DFT results

DFT-r2SCAN run on DyPd2Sn [Fm-3m] finished: plasma frequency = 4.5 eV, Fermi velocity vF (rms) = 0.57 ×10⁶ m/s, Fermi-level density of states g(EF) summed over spin = 0.46 per eV per atom, electron–phonon coupling constant λ = 1.54, transport electron-phonon coupling constant = 1.69, energy below which phonons contribute 50% of the transport coupling constant λtr = 3.7 meV
r2SCAN and HSE06 run on SnCr₂MgSe₆ [R3, #146] finished: C15 = -1.0 GPa
r2SCAN+rVV10 and PBEsol run on GdRbSe₂ [R-3m, #166] finished: frequency of the highest polar LO mode = 197 cm^-1
DFT-r2SCAN run on A15 SnNb₃ [Pm-3n, #223] finished: Nb–Nb nearest-neighbor distance = 2.65 Å, nearest-neighbour Nb–Sn distance = 2.97 Å
DFT-r2SCAN run on Gd₅La₃O₁₂ [I2₁2₁2₁, #24], at a temperature of 300 K finished: cutoff frequency for 50% of the phonon heat transport = 43 cm^-1, cutoff frequency for 90% of the phonon heat transport = 99 cm^-1
r2SCAN+rVV10 run on In2SeS2 [I41md] finished: percent expansion of the a axis for 1% volume expansion = 0.30, percentage lattice strain Δc/c at 1% volume dilatation = 0.39
DFT-r2SCAN run on Sn2(SO4)3 [P-1] finished: electron Fröhlich coupling constant = 9.04, hole Fröhlich coupling constant = 11.0, mean energy of the longitudinal polar phonons = 34 meV
r2SCAN and r2SCAN+rVV10 run on CsCl-type BaSe finished: ε(0) = 23.8; vs expt.: BaSe (Fm-3m): static permittivity = 10.7
DFT-r2SCAN run on rock-salt RbF [Fm-3m, #225] finished: high-frequency edge of the phonon DOS = 273 cm^-1, highest zone-center longitudinal optical phonon frequency = 273 cm^-1, arithmetic mean of the phonon frequencies = 130 cm^-1, Debye temperature from the mean phonon frequency = 250 K, largest frequency gap in the phonon band structure = 34 cm^-1, vibrational zero-point energy = 24.2 meV/atom; vs expt.: zone-centre LO phonon = 286 cm⁻¹ (infrared reflectivity oscillator fit), Debye temperature = 215.1 K (rock salt, single crystal, 295 K, from elastic constants, Hill average of room-temperature elastic constants, ultrasonic pulse)
DFT-r2SCAN run on Cd₂TeSe [I-42d, #122] finished: fixed-lattice el-ph contribution to dE_g/dT at 300 K = -0.30 meV/K, fixed-lattice el-ph contribution to ΔEg(ZPR) = -41 meV, phonon-induced band gap shift at 300 K (fixed lattice, including zero-point motion) = -112 meV
DFT-r2SCAN run on MoLiRbO₄ [Cc, #9] (remark: without LO-TO splitting) finished: maximum zone-center phonon frequency (no LO-TO splitting) = 934 cm^-1
DFT-r2SCAN run on ReTb₃O₇ [Amm2, #38], at a temperature of 300 K finished: lattice thermal conductivity = 3.0 W/m·K, isotopically pure κph = 3.0 W/m·K, κph with boundary scattering for 100 nm grains = 2.3 W/m·K, lattice component of thermal diffusivity = 1.2 mm²/s, volumetric heat capacity at constant volume = 2.53 MJ/(m³ K), anharmonic linewidth/frequency (heat-capacity-weighted, %) = 3.5